PET-OMat-S (machine-learned potential) predicts that IrFe₃Si₄ in #146 has an average volume per atom of 11.7 Å^3/atom.
SevenNet-l3i5 (machine-learned potential) gives Zr4GaSiC2 in P-6m2 an average volume per atom of 16.7 Å^3/atom.
r2SCAN gives Ba2Ag4InSn3 in P-4m2 an average volume per atom of 26.8 Å^3/atom.
PBEsol gives NbTaK₂O₆ in #160 an average volume per atom of 12.7 Å^3/atom.
PBEsol gives AgTcF₆ in #148 (remark: doubtful: two programs disagree under PBEsol) an average volume per atom of 14.9 Å^3/atom.
rev-vdW-DF2 gives Sn₂Se₃Te in #156 an average volume per atom of 27.4 Å^3/atom.
HSE06 predicts that Li₄Cl₂IBr in #82 has an average volume per atom of 24.4 Å^3/atom.
CHGNet 0.3.0 (machine-learned potential) predicts that rock-salt SnSe in Fm-3m (+0.75% biaxial strain in the (111) plane) has an average volume per atom of 27.9 Å^3/atom. When unstrained SnSe (Fm-3m) is measured, the volume is 27.27 Å³/atom (diffraction).
Buckingham (force field) predicts that anatase TiO₂ in #141 (-1% (001) biaxial strain) has an average volume per atom of 11.2 Å^3/atom. Measurements on unstrained TiO2 (I41/amd) find a volume of 11.37 Å³/atom (298 K, diffraction).
LDA predicts that PdRbCsSi₂ in #156 has an average volume per atom of 39.4 Å^3/atom.
HSE06 gives CrMnAs2 in Pmn21 (-0.5% biaxial strain in the (100) plane) (remark: doubtful: it relaxed to a cell whose proportions differ from the given one's by over 8%) an average volume per atom of 17.6 Å^3/atom.
PBEsol gives SrCu3InTe4 in Ama2 an average volume per atom of 26.9 Å^3/atom.
PBEsol predicts that CaSn2O5 in C2/c has an average volume per atom of 14.0 Å^3/atom.
HSE06 gives CdZrN2 in I41/amd (+1.5% uniaxial strain along [001]) an average volume per atom of 13.0 Å^3/atom.
PBEsol gives Sr2AgSb in Fm-3m an average volume per atom of 29.9 Å^3/atom.
rev-vdW-DF2 gives SnAl₂SrO₆ in #164 an average volume per atom of 12.2 Å^3/atom.
PET-OMat-S (machine-learned potential) gives Al₂CrV₃C₂ in #156 an average volume per atom of 11.8 Å^3/atom.
MACE-MPA-0 (machine-learned potential) gives PtRhScMg in #111 an average volume per atom of 16.2 Å^3/atom.
PBEsol predicts that In₄Pt₂LuY in #38 has an average volume per atom of 21.2 Å^3/atom.
WC gives Co₄Si in #87 (parallel magnetic moments) an average volume per atom of 10.4 Å^3/atom.
r2SCAN gives Al₃AuNi₄ in #123 an average volume per atom of 12.3 Å^3/atom.
MACE-MPA-0 (machine-learned potential) predicts that Ca2RuO4 in Cmce (at 8 GPa) has an average volume per atom of 12.1 Å^3/atom. Measurements on Ca2RuO4 (Pbca) at ambient pressure find a volume of 12.69 Å³/atom (diffraction).
rev-vdW-DF2 gives Nb2VSe4Te2 in P3m1 an average volume per atom of 23.6 Å^3/atom.
r²SCAN+rVV10 gives SbBS in #166 an average volume per atom of 17.7 Å^3/atom.
HSE06+D3(BJ) gives 1T-PdSe₂ an average volume per atom of 18.5 Å^3/atom. Experiment gives PdSe2 (Pbca) a volume of 21.20 Å³/atom (diffraction).
vdW-DF2 predicts that NaTi2O4 in Imm2 has an average volume per atom of 12.7 Å^3/atom. In experiments on NaTi2O4 (Pnma), the volume is 10.51 Å³/atom (diffraction).
PBEsol gives Hg₆S₂SeTe₃ in #47 an average volume per atom of 24.3 Å^3/atom.
TM gives cubic perovskite NbSrO₃ (-0.8% (111) biaxial strain) an average volume per atom of 13.1 Å^3/atom. Measurements on unstrained NbSrO3 (Pnma) find a volume of 13.07 Å³/atom (diffraction).
PET-OMat-S (machine-learned potential) gives TlMoOF₂ in #123 (chemically ordered, Pmmm) an average volume per atom of 15.9 Å^3/atom.
vdW-DF2 gives ZnZr₆Sb₂ in #189 (under 1 GPa) an average volume per atom of 23.2 Å^3/atom.
PBEsol predicts that PdHf₂N in #63 (uniaxially strained by +2% along [100]) has an average volume per atom of 14.8 Å^3/atom.
r2SCAN gives Sc4GeSe3 in P2/c an average volume per atom of 20.7 Å^3/atom.